Ni4Fe4CoPd5 [Pm]; PBEsol; mean atomic volume: 12 Å³/atom
Y2Pd4InGe3 [C222], Ta substituting for Y, 1 in 6; r2SCAN; energy of substitution: 3.3 eV
Al$_4$Pd$_9$Pt [P1], middle impurity pair; PBEsol (remark: doubtful: the reference from which the result counts may be unsound); pair interaction energy (negative = attractive): 0.004 eV
Al$_3$CoCu [R3m]; PBEsol; DOS within ~0.2 eV of E$_F$: 0.695 states/eV per atom; DOS spin polarization near E$_F$: -35.50 %; largest local magnetic moment (spin contribution): 0.927 μ_B
Hf$_2$MoSi$_2$(100) surface [P4/mbm], 13.2 Å thick film; OFR2; vacuum work function: 4.1 eV
lanarkite (O$_5$Pb$_2$S); MACE-MPA-0 (machine-learned potential); mean atomic volume: 17 Å³/atom; vs experiment: volume = 15.39 Å³/atom (diffraction)
CrPd3Au2 [P2/m], Ti substituting for Cr, 1 in 4; SevenNet-l3i5 (machine-learned potential); energy of substitution: -2.2 eV
Y5Zn2Bi [I4/mcm], In substituting for Zn, 1 in 8; PBEsol; DOS within ~0.4 eV of E$_F$: 0.964 states/eV per atom
Au$_5$Sb$_2$Sn$_2$ [C2/m]; HSE06 (remark: doubtful: it includes the strain energy of another functional's geometry); formation energy per atom: 0.0 eV per atom
AuPd$_3$Sb$_8$(0001) surface [R$\bar{3}$], 7.5 Å thick film; r2SCAN+SOC; DOS within ~0.2 eV of E$_F$: 0.565 states/eV per atom
ordered HfZr$_{0.25}$Ti$_{0.75}$O [Cm]; vdW-DF3-opt2; calculated bandgap energy: 0.0 eV
ordered Mg$_{0.4}$Cd$_{0.2}$Zn$_{0.4}$Se [I$\bar{4}$m2]; PBEsol (remark: without LO-TO splitting); ω$_{max}$(Γ): 330 cm^-1
S$_6$Ta$_3$Te$_2$W [P1], point defect Se$_{\mathrm{S}}$ (next to 2 Ta and 1 W), on 1 of 24 sublattice sites; r2SCAN+D3(BJ) (remark: doubtful: it includes the strain energy of another functional's geometry); energy of substitution: 0.5 eV
HfNb2Sn [P21/m], (100) surface, 12.7 Å film; HSE12; DOS within ~0.2 eV of E$_F$: 0.608 states/eV per atom
Al$_2$CoRu [Pmm2], point defect Vac$_{\mathrm{Ru}}^{×}$ (next to 8 Al), 24 atoms/cell; r2SCAN+SOC; DOS within ~0.4 eV of E$_F$: 0.478 states/eV per atom
CuRhScSi$_2$ [I$\bar{4}$m2]; PET-OMAD-S (machine-learned potential); bulk modulus K: 145 GPa
bismuth oxytelluride (Bi$_2$O$_2$Te) [I4/mmm], point defect H$_{\mathrm{O}}$, 10% H substitution; HSE06; DOS within ~0.4 eV of E$_F$: 0.173 states/eV per atom
AlCoMn$_2$ [F$\bar{4}$3m], point defect Ru$_{\mathrm{Co}}$, on 1 of 8 sublattice sites; HSE06 (remark: doubtful: the moment doesn't fit the electron count, so bands are partly filled on this k-mesh); calculated E$_{LUMO}$ − E$_{HOMO}$: 0.000 eV; net spin magnetic moment per cell: 64.25 μ_B; largest local magnetic moment (spin contribution): 3.781 μ_B
Mn3Ge [Pm-3m], Pt substituting for Ge, 1 in 8; HSE06 (remark: doubtful: it includes the strain energy of another functional's geometry); energy of substitution: -0.1 eV
Cd6STe5 [C222], neutral Cd vacancy (next to 4 Te), 24-atom cell; B1WC (remark: doubtful); calculated widest gap in the density of states around E$_F$: 0.845 eV; net spin magnetic moment per cell: 2 μ_B; largest local magnetic moment (spin contribution): 0.308 μ_B
O$_4$PtRb$_3$ [I4/mmm], point defect Vac$_{\mathrm{Rb}}^{×}$ (8-fold site), 32 atoms/cell; r2SCAN; mean radial displacement of the defect's first coordination shell (positive outward): 0.157 angstrom; largest displacement magnitude among host-lattice atoms: 0.226 angstrom
Ba$_4$Bi$_3$O$_{12}$Sc [Im$\bar{3}$m]; vdW-DF-cx; DOS within ~0.4 eV of E$_F$: 0.159 states/eV per atom
CoRh$_7$ [Fm$\bar{3}$m]; PBEsol+DMFT (remark: not the ground state); largest long-lived d-shell local moment in the paramagnetic state: 1.076 μ_B; largest instantaneous d-electron local moment: 1.750 μ_B
In5NP2As2 [Cm], neutral In vacancy (site 3 of 5), 30-atom cell; r2SCAN+D3(BJ)-ATM; calculated E$_{LUMO}$ − E$_{HOMO}$: 0.000 eV